r2SCAN+rVV10 run on InAgI2 (space group I4/mcm, No. 140) finished: E_f = -0.39 eV atom⁻¹
r²SCAN run on OsGe2 (space group C2/m, No. 12) finished: G = 119 GPa, elastic modulus (E) = 293 GPa
HSE06 with spin-orbit coupling where it matters, averaged at 300 K, over all directions run on Al2ZnGeN4 (space group Pmn2_1, No. 31) finished: average hole effective mass (HSE06) = 1.68 m₀
r2SCAN+U+rVV10 run on Mo3CaF20 (space group P-1, No. 2) finished: net magnetization = 0.00 μB/atom
r2SCAN+rVV10 run on Cd3SbI3 (space group Cmc2_1, No. 36) finished: E_f = -0.45 eV atom⁻¹
r2SCAN+U run on Sn8W8O33 (space group P1) finished: mean atomic volume = 13.6 Å^3/atom
r2SCAN+U run on CmTi2O6 (space group C2/m, No. 12) finished: B0 = 142 GPa
HSE run on CaMgPCl (space group P63mc) finished: mean atomic volume = 24.5 Å^3/atom
an estimate of Ce³⁺'s light (PBEsol ΔSCF and a learned potential's force constants, scaled to measurement) run on Al2Mg2SrN4 (space group P4/m, No. 83) finished: estimated Ce³⁺ 5d→4f emission energy = 2.12 eV
r²SCAN run on VOsB4 (space group Pmma) finished: net magnetization = 0.00 μB/atom
r2SCAN+rVV10 run on InPb2Te2Br (space group Cmcm, No. 63) finished: mean atomic volume = 33.7 Å^3/atom
HSE06+D3 run on MgBiAsBr2 (space group R3m, No. 160) finished: calculated energy gap = 1.76 eV
HSE run on Cd2TeSe (space group I-42d, No. 122), elements: metals finished: ΔE for the lowest-energy site swap of two unlike atoms = 3.99 eV
r²SCAN run on (111) GaTaZr2 surface (space group Fm-3m, No. 225) finished: workfunction = 3.63 eV
r2SCAN+rVV10 run on Tb2Cs3Te2BrCl4 (space group Pmmn, No. 59) finished: ρ = 4.55 g/cm³, ΔE vs. competing phases = 34 meV/atom
r²SCAN run on Nb4Ta2SbS7 (space group Pm, No. 6) finished: mean atomic volume = 20.7 Å^3/atom
r2SCAN+rVV10 run on Sn2Zn2Sb3As (space group C2, No. 5) finished: mean atomic volume = 29.5 Å^3/atom
r²SCAN run on EuZn7V16O48 (space group C2/m) finished: ρ = 4.49 g/cm³, ΔE vs. competing phases = 13 meV/atom, atomization energy per atom = 5.49 eV atom⁻¹
r²SCAN run on Hf6Li3N8 (space group P-3m1, No. 164) finished: G = 120 GPa, elastic modulus (E) = 293 GPa
r²SCAN run on CuPt4Ba (space group P-6m2, No. 187) finished: ρ = 14.46 g/cm³, ΔE vs. competing phases = 6 meV/atom, atomization energy per atom = 5.33 eV atom⁻¹, density of states at the Fermi energy = 0.58 per eV per atom
r²SCAN run on Hf2TiC2 (space group C2/m), (010) surface (remark: on (010), with the saddle 0.72 eV below the gas) finished: dissociative adsorption barrier of gas-phase H2O (r2SCAN) = 0.00 eV
r²SCAN run on (100) MgSiAs2 surface (space group Pna2_1, No. 33) finished: E_surf = 0.66 J/m²
r²SCAN run on YAgScGaO5 (space group P31m) (remark: or more) finished: highest hole effective mass in any crystal direction = 50 m₀
HSE run on Ca7SnGe12O32 (space group Cm) finished: net magnetization = 0.00 μB/atom
derived from the study of a defect (r2SCAN, against HSE06's band edges), and from the study of self-trapping (r2SCAN, with the carrier's self-interaction removed) run on LaVO4 (space group P21/c) finished: energy cost of replacing a hole with a proton = -1.86 eV
r2SCAN+rVV10 run on Cu2CdGeTeSe3 (space group Cm) finished: ρ = 5.84 g/cm³, ΔE vs. competing phases = 18 meV/atom, atomization energy per atom = 3.36 eV atom⁻¹
r2SCAN+rVV10 run on MgF2 (space group P2/m) finished: ρ = 3.09 g/cm³, ΔE vs. competing phases = 96 meV/atom, atomization energy per atom = 4.97 eV atom⁻¹; vs observed: MgF2 (P42/mnm): density 3.18 g/cm³ (Irtran-1), cohesive energy 4.91 eV per atom (heats of formation)
r²SCAN run on Ta2ZrO7 (space group Pnna, No. 52) finished: E_f = -3.25 eV atom⁻¹
r2SCAN+rVV10 run on (13-3) Hg3SeS2 surface (space group Cc, No. 9) finished: E_surf = 0.35 J/m²
r2SCAN+rVV10 run on (11-20) GaLiSe2 surface (space group P3m1, No. 156) finished: ionisation energy = 5.21 eV
r2SCAN+U run on MgTiVO4 (space group P4122) finished: B0 = 166 GPa
r2SCAN+U run on Fe2Sr3O6 (space group Cc, No. 9) finished: ρ = 4.84 g/cm³, ΔE vs. competing phases = 50 meV/atom